Calculated properties

Compound  Symmetry  System  Method  Mean atomic volume [Å3/atom]  measured
rhombohedral PdIn  R$\bar{3}$m  -  DFT (PBEsol)  18  -
RuNiSi2  P21  +1% uniaxial strain along [010]  MACE-MPA-0 (machine-learned potential)  12  -
orthorhombic Ir$_{3}$NiSi$_{8}$  Pmmm  -  MACE-MPA-0 (machine-learned potential)  15  -
tetragonal Cd$_{2}$ZnSe$_{3}$  I$\bar{4}$m2  -  MS2  26  -
Zr3CN  R3c  -  DFT (PBE)  15  -
trigonal Hf$_{8}$Al$_{2}$C$_{3}$N$_{3}$  P3m1  -  PET-OMat-S (machine-learned potential)  14  -
hexagonal tungsten mononitride (WN)  P6$_{3}$/mmc  biaxially strained by +3% in the (0001) plane  r2SCAN meta-GGA  11  unstrained WN (P-6m2): volume 10.23 Å³/atom (diffraction)
Ni2In3  P-3m1  at 4 GPa  PET-OMAD-S (machine-learned potential)  17  Ni2In3 (P-3m1) at ambient pressure: volume 17.65 Å³/atom (diffraction)
MgSb2  P21/m  -  DFT (PBEsol)  26  -
SrAl6HfO12  C2  +1.5% biaxial strain in the (001) plane  DFT (PBE)  13  -
Rb2BiNbO6  Fm-3m  -  PET-OMAD-S (machine-learned potential)  14  -
rhombohedral KLaTe$_{2}$  R$\bar{3}$m  -  DFT (PBEsol)  38  volume 38.36 Å³/atom (diffraction)